{"compound": "O6ScSn2Ta", "space_group": "Pmm2", "method": "SevenNet-0 (machine-learned potential)", "wavenumber of the lowest-lying optical phonon at the Brillouin zone centre (negative if imaginary) [1/cm]": -126.6}
{"compound": "Mo2SeTe3", "space_group": "P3m1", "system": "-2.25% biaxial strain in the (0001) plane", "method": "PBE+D3(BJ)", "theoretical band-gap energy [eV]": 0.46}
{"compound": "Ni3Pd", "space_group": "P-3m1", "method": "PET-OMat-S (machine-learned potential)", "remark": "without LO-TO splitting", "highest Γ-point phonon frequency [1/cm]": 287}
{"compound": "As3In5P2", "space_group": "R3m", "method": "HSEsol", "theoretical direct band gap [eV]": 0.611, "experiment": "As3In5P2 (alloy, F-43m): band gap = 0.79 eV (film, 77 K, photoluminescence)"}
{"compound": "W3Al", "space_group": "Pm-3n", "method": "PET-OMat-S (machine-learned potential)", "mean atomic volume [Å³/atom]": 15.7}
{"compound": "Co3Cu3La2", "space_group": "Pmmm", "system": "under biaxial strain of -1.2% in the (001) plane", "method": "PET-OMat-S (machine-learned potential)", "mean atomic volume [Å³/atom]": 15.8}
{"compound": "GePbS3", "space_group": "Cm", "method": "LDA", "mean atomic volume [Å³/atom]": 23.9}
{"compound": "SSeTe2Zn4", "space_group": "P3m1", "method": "PBE", "ΔEf [eV atom⁻¹]": -0.56}
{"compound": "HfSSe", "space_group": "P3m1", "system": "+1.5% biaxial strain in the (0001) plane", "method": "PET-OMAD-S+D3(BJ) (machine-learned potential)", "wavenumber of the lowest-lying optical phonon at the Brillouin zone centre (negative if imaginary) [1/cm]": 112.6}
{"compound": "HfZrNi2Sn2", "space_group": "R3m", "method": "GW (G₀W₀@PBE)", "theoretical direct band gap [eV]": 1.130}
{"compound": "V2S3Se", "system": "sheet, on the lattice of Sn2S3Se", "method": "PBEsol", "remark": "doubtful", "E_vac − EF [eV]": 5.63}
{"compound": "SnGe3Te4", "space_group": "Pm", "method": "rev-vdW-DF2", "lattice parameter along the a axis [angstrom]": 4.574, "cell parameter along the b axis [angstrom]": 4.267, "lattice constant c [angstrom]": 11.91, "crystal density [g cm⁻³]": 6.054, "average distance from each atom to its closest neighbor [angstrom]": 2.814, "interaxial angle β in the conventional cell [degrees]": 91.07}
{"compound": "Cu7InO4", "space_group": "C2/m", "system": "under biaxial strain of -2% in the (001) plane", "method": "r2SCAN", "mean atomic volume [Å³/atom]": 14.0}
{"compound": "wurtzite AlN", "space_group": "P63mc", "system": "-2% uniaxial strain along [0001]", "method": "GW (G₀W₀@LDA)", "theoretical band-gap energy [eV]": 5.67, "experiment": "unstrained AlN (wurtzite, P63mc): band gap = 5.9 eV (300 K)"}
{"compound": "MoO6Se", "space_group": "P4/mmm", "system": "under 2.5 GPa pressure", "method": "SCAN", "DOS near EF (about ±0.2 eV) [states/eV per atom]": 0.388}
{"compound": "NbO5Ta", "space_group": "C2/m", "method": "HSE06@PBE", "theoretical band-gap energy [eV]": 3.70}
{"compound": "D022 Pd3V", "space_group": "I4/mmm", "system": "(001) biaxial strain, ε∥ = +2.4%, ε⊥ = 0", "method": "PBEsol", "DOS near EF (about ±0.2 eV) [states/eV per atom]": 0.862, "mean carrier speed at the Fermi energy [10⁵ m/s]": 2.792, "near-EF spin polarization [%]": 33.57, "highest spin moment of any atom [μ_B]": 0.563, "mean in-plane stress (negative in compression) [GPa]": 9.969}
{"compound": "AlGa3", "space_group": "I4/mmm", "system": "under 8 GPa pressure", "method": "PBE", "wavenumber of the lowest-lying optical phonon at the Brillouin zone centre (negative if imaginary) [1/cm]": 103.3}
{"compound": "C", "space_group": "Fd-3m", "method": "TPSS", "remark": "without LO-TO splitting", "highest Γ-point phonon frequency [1/cm]": 1293, "experiment": "highest zone-centre phonon = 1332 cm⁻¹ (diamond, single crystal, T2g, Raman)"}
{"compound": "Nb2S3Se", "space_group": "P3m1", "system": "(0001) biaxial strain, ε∥ = +2%, ε⊥ = 0", "method": "PBE+D3(BJ)", "average distance from each atom to its closest neighbor [angstrom]": 2.501, "smallest first-neighbour distance of niobium [angstrom]": 2.464, "largest Nb–ligand distance in the first coordination shell [angstrom]": 2.612}
{"compound": "FeNiPt", "space_group": "Imm2", "system": "constrained to the FeCoNi lattice", "method": "WC", "DOS near EF (about ±0.2 eV) [states/eV per atom]": 1.124, "mean carrier speed at the Fermi energy [10⁵ m/s]": 3.105, "near-EF spin polarization [%]": 23.30, "highest spin moment of any atom [μ_B]": 2.254}
{"compound": "C2Li3Sn", "space_group": "Imm2", "system": "under 2 GPa pressure", "method": "vdW-DF-C09", "mean atomic volume [Å³/atom]": 15.9}
{"compound": "CdO4Sn2Zn", "space_group": "I4mm", "method": "PBE+D3(BJ)", "theoretical direct band gap [eV]": 0.835}
{"compound": "Hf2NbSi4Ti", "space_group": "Pmmm", "method": "PBEsol", "ΔEf [eV atom⁻¹]": -0.51}
{"compound": "NbO6Pb2Sn", "space_group": "P4mm", "method": "MACE-MPA-0 (machine-learned potential)", "remark": "doubtful: it relaxed to a cell whose proportions differ from the given one's by over 8%", "ΔEf [eV atom⁻¹]": -1.84}
{"compound": "F6PtZn", "space_group": "R-3", "system": "-1% [11-20] uniaxial strain", "method": "WC", "mean atomic volume [Å³/atom]": 12.2, "experiment": "unstrained F6PtZn (R-3): volume = 12.37 Å³/atom (diffraction)"}
{"compound": "Pb2SeTe", "space_group": "R-3m", "system": "(0001) biaxial strain, ε∥ = +1%, ε⊥ = 0", "method": "PBEsol0", "theoretical direct band gap [eV]": 1.577, "experiment": "unstrained PbSe0.5Te0.5 (alloy, Fm-3m): band gap = 0.3 eV (300 K, optical gap)"}
{"compound": "η2-AlCu", "space_group": "C2/m", "system": "started as C2/m", "method": "PBE+D3(BJ)", "DOS near EF (about ±0.2 eV) [states/eV per atom]": 0.197}
{"compound": "AsCaCdI", "space_group": "Pmm2", "method": "PBEsol", "CBM effective mass [m₀]": 0.22}
{"compound": "hcp Hf", "space_group": "P63/mmc", "method": "r2SCAN", "wavenumber of the lowest-lying optical phonon at the Brillouin zone centre (negative if imaginary) [1/cm]": 87.72}
{"compound": "AsNb4P5Ta2", "space_group": "Imm2", "system": "+3% [001] uniaxial strain", "method": "r2SCAN", "mean atomic volume [Å³/atom]": 16.4}
{"compound": "NdOSbZn", "space_group": "P4/nmm", "method": "LDA", "crystal density [g cm⁻³]": 7.536, "average distance from each atom to its closest neighbor [angstrom]": 2.486, "lattice parameter along the a axis [angstrom]": 4.052, "lattice constant c [angstrom]": 9.326, "mean distance between the neodymium site and the 4 closest atoms [angstrom]": 2.297, "experiment": "a = 4.158, c = 9.45 Å (powder, 293 K, X-ray diffraction)"}